First-principles data

Compound & Space group & System & Theory & Result & experimental value \\
\hline
Ga3AlO6 & Cm & at 2 GPa & PBE0@PBE & calculated VBM–CBM gap 5.04 eV & Al0.5Ga1.5O3 (alloy, monoclinic beta, C2/m): band gap 5.15 eV (film, XPS energy loss onset) \\
orthorhombic Al$_{3}$As$_{2}$Sb & Imm2, orthorhombic & -1% uniaxial strain along [010] & GGA-PBEsol & longest As–neighbour distance in the first coordination sphere 2.486 Å; average lateral strain 0.259 % & - \\